Calculated properties

We ran PBE on NaMgPb (space group P-62m, #189) and found that its formation energy from the elements is -0.14 eV/atom.
When Hg2I2ClF (space group Cm) is calculated with the Wannier-Mott model (on r2SCAN's masses and permittivity), the effective Bohr radius of the Mott-Wannier exciton is 5.7 angstrom and the excitonic binding energy EB from the Mott–Wannier model is 0.304 eV.
When C16 Zr2Ni (space group I4/mcm, #140) is calculated with r2SCAN, the formation energy from the elements is -0.30 eV/atom. In the lab, it shows a formation enthalpy of -93.61 kJ/mol (298 K, direct synthesis calorimetry).
We ran r2SCAN+rVV10 on Cs2SnF4 (space group Cmcm, #63) and found that its computed E_gap is 1.90 eV.
We ran DD-r2SCANH with spin-orbit coupling on LuSc(BO3)2 (space group R-3) and found that its difference between the lowest direct and fundamental band gaps (E_dir − Eg) in DD-r2SCANH is 0.00 eV.
We ran HSE06 on ZnGa2SnP4 (space group Pmm2, #25) and found that its V/N is 21.6 Å^3/atom.
When CuZn4Al (space group P3m1, #156) is calculated with r2SCAN, the formation energy from the elements is -0.01 eV/atom.
When CuGaBr4 (space group P-42c, #112) is calculated with r2SCAN, the ρ_calc is 4.23 g/cm3, the energy relative to competing phases is -38 meV atom⁻¹ and the cohesive energy is 2.79 eV/atom.
When TaCoP (space group P-6m2, #187) is calculated with a learned potential, on a structure that the potential relaxed and DFT didn't, the volume of the MLFF-optimized structure without DFT optimization is 13.09 Å^3/atom, the E_f (MLIP energy and geometry, not DFT-relaxed) is -0.674 eV/atom and the energy relative to competing phases from a machine-learning potential, on a geometry optimized with the potential but not with DFT is 188 meV atom⁻¹.
When K2ZrAs2O6 (space group R-3m, #166) is calculated with r2SCANh, the computed E_gap is 4.10 eV.
We ran r2SCAN on BiSbO2I2 (space group Cm) and found that its formation energy from the elements is -0.98 eV/atom.
We ran r2SCAN on NaLi2Sb (space group Fm-3m, #225) and found that its ε_inf is 7.76, its lowest optical phonon frequency ω_opt(Γ) is 138 cm⁻¹, its highest zone-centre phonon wavenumber with the longitudinal-optical (LO) correction is 310 cm⁻¹ and its average frequency of the IR-active modes is 147 cm⁻¹.
We ran HSE06 on barium hexafluorogermanate (space group R-3m, #166) and found that its computed smallest valence-to-conduction band separation at the same k-point is 8.56 eV.
When rutile TiO2 (space group P42/mnm) is calculated with PBEsol, harmonic, the lowest non-acoustic phonon frequency at Γ using the PBEsol functional (negative values denote imaginary modes) is 62 cm⁻¹, the highest Γ-point phonon frequency without LO-TO splitting (PBEsol) is 795 cm⁻¹, the PBEsol frequency of the softest cell-doubling mode (negative values denote imaginary modes) is 52 cm⁻¹, the PBEsol frequency of the most unstable phonon mode (negative, or 0 if no mode is unstable) is -19 cm⁻¹ and the maximum lattice vibrational frequency at the PBEsol level is 795 cm⁻¹. In the lab, it shows a highest zone-centre phonon of 826 cm⁻¹ (rutile, Raman-active B2g mode).
We ran r2SCAN on LiScF4 (space group I4/mcm) and found that its formation energy from the elements is -3.87 eV/atom.
When SrAl2P2 (space group R-3m, #166) is calculated with PBE, the formation energy from the elements is -0.74 eV/atom.
We ran PBEsol on SrMgF4 (space group Cmc21) and found that its ρ_calc is 3.91 g/cm3. In experiments on SrMgF4 (Cmcm), the density is 3.9 g/cm³ (X-ray density, X-ray powder diffraction).
We ran r2SCAN on Ba2HfPoO6 (space group R-3) and found that its formation energy from the elements is -2.78 eV/atom.
We ran r2SCAN+D4 on Bi4Cd2O7I2 (space group P2_1, #4) and found that its formation energy from the elements is -1.21 eV/atom.
We ran r2SCAN+rVV10 on CuZrTaS5 (space group P2_1/m, #11) and found that its V/N is 20.7 Å^3/atom.
When La4Ge3 (space group I-43d, #220) is calculated with HSE06, the formation energy from the elements is -0.96 eV/atom.
When InSnSeCl (space group Pmn2_1, #31) is calculated with r2SCAN, averaged at 300 K, the average hole effective mass is 0.20 m0.
We ran r2SCAN+rVV10 on RbSc(SO4)2 (space group C2/m) and found that its formation energy from the elements is -2.26 eV/atom.
We ran r2SCAN on ThFeSi (space group P4/nmm) and found that its largest atomic magnetic moment is 0.95 μB and its abs(P(EF)) is 0.0 %.